DFT results

## half-Heusler ScPtSb
HSEsol results
calculated least direct gap: 1.54 eV
calculated band gap with spin-orbit coupling: 0.81 eV
density: 9.67 g/cm³
energy above competing phases: -298 meV/atom

## La2MgTe3Se [#62], Ca(La)
the study of a defect (r2SCAN, against HSE06's band edges, with one trapped carrier's self-interaction removed) results
defect's formation energy in mid-gap, under the growth that favours it: 0.27 eV

## KYHgTe3 [#63]
r2SCAN+rVV10 results
formation energy: -1.15 eV/atom

## InGaAs2 [#33]
hybrid DFT (HSE06) results
calculated least direct gap: 0.81 eV
calculated band gap with spin-orbit coupling: 0.69 eV
experiment: Ga0.5In0.5As (alloy, F-43m): band gap 0.75 eV

## tetragonal lithium metaborate
DD-r2SCANH results
calculated band gap: 11.44 eV
experiment: LiBO2 (P21/c): optical gap 7.56 eV (vacuum-UV transmission cutoff)

## CdSc2Ga4TiO12 [#2]
DFT (r2SCAN) results
formation energy: -2.61 eV/atom

## Re14Os2Al16Si16H [P1], no spin
DFT (r2SCAN) results
density: 9.91 g/cm³
cohesive energy: 5.67 eV/atom
states at Fermi level: 0.149 per eV per atom

## Sc4TeSe4 [#87]
DFT (r2SCAN) results
density: 4.93 g/cm³
energy above competing phases: 31 meV/atom
cohesive energy: 4.98 eV/atom
states at Fermi level: 0.41 per eV per atom

## Ca3Sc8ThO16(001) [#6]
DFT (r2SCAN) results
surface energy: 1.15 J/m2

## osarsite (OsAsS) [#14]
DFT (r2SCAN) results
volume: 16.4 Å³/atom

## Ti2PbN [#194]
OFR2 results
formation energy: -1.05 eV/atom

## BeB12H12 [#171]
DFT (r2SCAN) results
density: 1.16 g/cm³
cohesive energy: 4.43 eV/atom

## Sr4InAs3Te [#55]
r2SCAN+rVV10 results
formation energy: -1.34 eV/atom

## MgCd4S5 [#82]
hybrid DFT (HSE06) results
calculated band gap: 2.59 eV

## LiCa6LaTi8O24(010) [#6]
DFT (r2SCAN) results
surface energy: 1.17 J/m2

## Ta5GaSi3 [Pnma], (021) surface
DFT (r2SCAN) results
remark: perhaps lowered by a distortion
surface energy: 2.11 J/m2

## CoRh3 [#194]
DFT (r2SCAN) results
volume: 13.2 Å³/atom

## Lu3ZrC3 [#214]
DFT (r2SCAN) results
volume: 16.6 Å³/atom

## ZrRhAs [#62]
DFT (r2SCAN) results
bulk modulus: 189 GPa

## CuAu5Tl3As4P2 [#11]
DFT (r2SCAN) results
bulk modulus: 62 GPa

## Co8Ga7Ge5 [#156]
DFT (r2SCAN) results
bulk modulus: 140 GPa

## Ba2Ta2O7 [#139]
r2SCAN+rVV10 results
volume: 15.4 Å³/atom

## CsScTe2 [C2/c]
DFT (r2SCAN) results
magnetic moment: 0.00 μB/atom

## Li2Ni2Al3 [I4/mmm], (001) surface, no spin
DFT (r2SCAN) results
work function: 2.81 eV